Computed values

Task: estimate the r2SCAN+U result for layered LiFeO2 [R-3m].
Answer: heat of formation -1.92 eV per atom
As measured, LiFeO2 (cubic, Fm-3m) has a formation enthalpy of -769 kJ/mol, or -1.993 eV/atom (298 K).

Task: estimate the r2SCAN meta-GGA result for rhombohedral La1 Rh1 Zn2 [R-3m] (spin-restricted).
Answer: shear modulus 21 GPa and Young modulus 59 GPa

Task: estimate the DFT (PBE) result for GdO [Fm-3m].
Answer: atomic volume 14.8 Å³/atom

Task: estimate the r2SCAN meta-GGA result for orthorhombic N6 Ta2 V1 W1 [Pmm2].
Answer: atomic volume 9.7 Å³/atom

Q: What does r2SCAN+U+rVV10 give for tetragonal Cs2 F5 Mn1 [P4/mmm]?
A: The atomic volume is 21.0 Å³/atom.

Q: What does r2SCAN meta-GGA give for hexagonal Hg1 Mo3 Te3 [P6_3/m]?
A: The magnetization M is 0.04 μ_B/atom.

Task: estimate the DFT (PBE) result for Al2Zr2O5S2 [I4/mmm].
Answer: magnetization M 0.00 μ_B/atom

Q: What does r2SCAN meta-GGA give for rhombohedral C2 N3 Na1 [R32]?
A: The heat of formation is -0.19 eV per atom.

Task: estimate the PBE0 result for rhombohedral Al1 F6 Tl1 [R-3].
Answer: magnetization M 0.00 μ_B/atom

Q: What does r2SCAN meta-GGA give for tetragonal Eu1 Se2 Sr1 [I4_1/amd]?
A: The magnetization M is 1.75 μ_B/atom.

Q: What does r2SCAN meta-GGA give for hexagonal Laves phase YOs2(0001)?
A: The specific surface energy is 2.17 J/m2.

Task: estimate the HSE06 hybrid DFT result for cubic Cs2 H6 Pb1 Ru1 [Fm-3m].
Answer: computed band gap E_g 1.50 eV

Q: What does r2SCAN meta-GGA give for cubic Be1 Co1 H6 Li1 [F-43m]?
A: The magnetization M is 0.00 μ_B/atom.

Q: What does r2SCAN meta-GGA give for CuRuO3 [Im-3]?
A: The heat of formation is -0.93 eV per atom.

Q: What does G0W0 with the Wannier-Mott model (from r2SCAN) give for YTh2SiN5 [P-4c2]?
A: The G0W0-BSE energy of the first direct exciton is 2.64 eV.

Q: What does r2SCAN meta-GGA give for tetragonal Cd1 Cs2 I4 [I-42m]?
A: The magnetization M is 0.00 μ_B/atom.

Q: What does r2SCAN meta-GGA give for monoclinic Ba2 In1 Zn3 [Cm]?
A: The heat of formation is -0.30 eV per atom.

Q: What does r2SCAN+U give for tetragonal Ni1 O3 Pd2 [P4/mmm]?
A: The heat of formation is -0.45 eV per atom.

Task: estimate the r2SCAN meta-GGA result for tetragonal Fe1 Mn2 Si1 [I-4m2].
Answer: density ρ 6.76 g/cc, cohesive energy of the solid 4.17 eV per atom and N(E_F) 0.43 per eV per atom

Q: What does DFT (PBE) give for rhombohedral Te4 Y3 [R-3m]?
A: The density ρ is 5.37 g/cc, the energy above the convex hull of competing phases is 64 meV atom⁻¹, the cohesive energy of the solid is 4.53 eV per atom and the N(E_F) is 0.28 per eV per atom.

Q: What does r2SCANh give for rhombohedral Al1 O6 Y3 [R-3]?
A: The atomic volume is 13.0 Å³/atom.

Task: estimate the HSE06, on r2SCAN+rVV10's cells result for CsYMgTe2S [Cmcm].
Answer: HSE06 gap pressure coefficient ∂E_g/∂p -121.5 meV per GPa and dE_g/d(ln V) (HSE06) 2.82 eV

Q: What does linear response in r2SCAN give for LaGa2 [P6/mmm]?
A: The electron-phonon mass enhancement parameter λ at the r2SCAN level is 0.71.

Task: estimate the r2SCAN+rVV10 result for tetragonal Ag1 Hg2 In1 Te4 [I-42m].
Answer: computed band gap E_g 0.05 eV

Task: estimate the a Pourbaix diagram (r2SCAN+rVV10, with tabulated energies of ions and oxides) result for rhombohedral Mo3 S3 Se1 [R-3].
Answer: proportion of atoms other than O and H forming aqueous or gaseous species at 0 V and pH 0 14 %, volume of O-bearing solid corrosion products normalized to the volume of material consumed (pH 0, 0 V) 0.0 and Pourbaix decomposition energy at pH 0 and 0 V 0.27 eV per atom

Task: estimate the a study of an altermagnet's splitting in HSE06 (with r2SCAN+U's k-mesh correction) result for MgMnF4 [I41md].
Answer: HSE06 mean altermagnetic band splitting 0.061 eV

Task: estimate the DFT (PBE) result for Na4(BO3)Cl [R3m].
Answer: density ρ 1.81 g/cc and cohesive energy of the solid 4.18 eV per atom

Task: estimate the r2SCAN+U result for Cu2V2O7 [Fdd2].
Answer: largest altermagnetic band splitting 0.11 eV, average AM spin splitting 0.015 eV and energy of the lowest non-altermagnetic order relative to the lowest altermagnetic order 2.2 meV per magnetic atom

Q: What does HSE06 hybrid DFT give for ZnAl2O4 spinel [Fd-3m]?
A: The heat of formation is -2.76 eV per atom.
In experiments on it, the formation enthalpy is -493.6 kcal/mol (gahnite, 298 K).

Q: What does r2SCAN meta-GGA give for monoclinic La1 Lu1 O4 Rb2 [P2/m]?
A: The density ρ is 6.32 g/cc, the energy above the convex hull of competing phases is 30 meV atom⁻¹ and the cohesive energy of the solid is 5.48 eV per atom.

Task: estimate the r2SCAN meta-GGA result for tetragonal Al1 Au4 [P4/m].
Answer: density ρ 14.93 g/cc, energy above the convex hull of competing phases 57 meV atom⁻¹, cohesive energy of the solid 3.61 eV per atom and N(E_F) 0.25 per eV per atom
Measurements on Al1 Au4 (cubic) find a density of 16.38 g/cm³ (X-ray density from lattice constant).

Task: estimate the r2SCAN+rVV10 result for tetragonal Nb1 Se1 Si1 [P4/nmm].
Answer: heat of formation -0.77 eV per atom